| Compound | Space group | Case | lab value | Method | Remark | Result |
|---|---|---|---|---|---|---|
| 3C-silicon carbide | F-43m | P_Si, on 1 of 16 sublattice sites | - | GGA-PBEsol | doubtful | substitutional energy 1.5 eV |
| rutile-type silica | - | (001) surface plane, slab thickness = 8.1 Å | SiO2 (amorphous): ionisation energy = 9.4 eV | HSE06@PBE | - | valence band maximum below the vacuum level 8.3 eV |
| Co-Pd compound Co3Pd2 | I4/mmm | - | - | MACE-MPA-0 (machine-learned potential) | - | lowest optical phonon frequency at Γ (imaginary shown as negative) 91.36 cm-1 |
| Bi2Sb2S3Te3 | - | sheet | - | MACE-MPA-0+D3(BJ) (machine-learned potential) | - | Γ-point frequency of the computational cell's topmost phonon branch 252.6 cm-1 |
| RuO2 | P42/mnm | - | - | optB88-vdW | - | density of electronic states g(E) within roughly 0.4 eV on either side of the Fermi level 0.620 states/eV per atom |
| Mg2GeSiN4 | Pc | C_N (site 1 of 4), on 1 of 16 sublattice sites | - | LDA | - | substitutional energy 4.6 eV |
| wurtzite CdS | P63mc | Au substituting for Cd, 1 in 18 | - | GGA-PBEsol | doubtful | total magnetic moment per cell 0.249 μ_B; maximum site-projected spin moment 0.057 μ_B |
| strontium titanium lead oxide Sr2TiPbO6 | P4mm | - | - | SevenNet-0 (machine-learned potential) | - | formation energy from the elements -2.4 eV per atom |
| Li16Nb2N8O | R-3 | neutral N interstitial, 27-atom cell, from the pure elements | - | LDA | doubtful: it includes the strain energy of another functional's geometry | E_form 1.1 eV |
| rock-salt ZnO | Fm-3m | Cu substituting for Zn, 1 in 16 | - | LAK | doubtful: it includes the strain energy of another functional's geometry | substitutional energy 1.8 eV |
| ruthenium nickel silicide Ru2Ni3Si10 | Immm | - | - | PET-OMat-S (machine-learned potential) | - | shear modulus (VRH average) 40.24 GPa; Young's modulus (Voigt–Reuss–Hill average) 111.1 GPa; Γ-point frequency of the computational cell's topmost phonon branch 367.2 cm-1; Poisson's ratio (Voigt–Reuss–Hill average) 0.381; vL (polycrystal) 6.346 km s⁻¹; S-wave velocity of the polycrystalline material 2.785 km s⁻¹ |
| MoSi4C5 | P3m1 | - | - | LDA | - | density of electronic states g(E) within roughly 0.4 eV on either side of the Fermi level 0.230 states/eV per atom |
| Cd2SeTe | P-4m2 | As_Te, -2.4% biaxial strain in the (001) plane, 1/8 doping | - | SCAN | doubtful: it includes the strain energy of another functional's geometry | substitutional energy 1.4 eV |
| MnPtSb | F-43m | - | ordered moment = 4.02 μB (for Mn, the spin part alone, by x-ray magnetic circular dichroism) | GGA-PBEsol | - | density of electronic states g(E) within roughly 0.4 eV on either side of the Fermi level 0.281 states/eV per atom; DOS spin polarization near EF 73.69 %; maximum site-projected spin moment 3.796 μ_B |
| calcium fluoride (CaF2) | Pnma | (001) surface plane, slab thickness = 13.9 Å | CaF2 (Fm-3m): ionisation energy = 11.96 eV (printed as work function, Fermi energy plus half the gap) | GGA-PBEsol | - | valence band maximum below the vacuum level 7.7 eV |
| alpha-quartz germanium dioxide | P3221 | (0001) surface plane, slab thickness = 5.7 Å | bulk GeO2 (hexagonal, quartz type, P3121): band gap = 6.6 eV | PBE0@PBE | - | calculated Eg (direct) 4.779 eV |
| lanthanum iridium silicide LaIrSi3 | I4mm | Ir_Si⁰ (5-fold site), 25 atoms/cell | - | rSCAN | - | density of electronic states g(E) within roughly 0.4 eV on either side of the Fermi level 0.327 states/eV per atom |
| gallium aluminum nitride GaAl2N3 | Cmc21 | - | GaAl2N3 (alloy, P63mc): band gap = 4.87 eV (film, optical transmittance and reflectance) | GGA-PBEsol | - | calculated widest band gap in the vicinity of the Fermi level 3.285 eV; calculated energy gap between occupied and unoccupied states 3.285 eV |
| gallium aluminum phosphide Ga4AlP5 | Imm2 | (100) surface plane, slab thickness = 7.8 Å | - | GGA-PBE | - | valence band maximum below the vacuum level 5.5 eV |
| hafnium titanium silicide HfTiSi2 | P21/m | (010) surface plane, slab thickness = 5.6 Å | - | GGA-PBE | - | work function φ 3.9 eV |
| cadmium mercury telluride CdHgTe2 | Pmc21 | (110) surface plane, slab thickness = 11.9 Å | - | HSE | - | calculated bandgap energy 1.4 eV |
| ScInN2 | - | (11-20) film, about 7 Å thick, with Y for the outermost Sc | - | GGA-PBE | - | calculated Eg (direct) 1.171 eV |
| molybdenum rhenium sulfide Mo3ReS8 | Pmm2 | - | - | LDA | - | density of electronic states g(E) within roughly 0.4 eV on either side of the Fermi level 0.242 states/eV per atom |
| anti-Ruddlesden–Popper Ca4As2O | I4/mmm | Sn substituting for As, 10% Sn | - | r²SCAN | - | total magnetic moment per cell 0.999 μ_B; maximum site-projected spin moment 0.274 μ_B |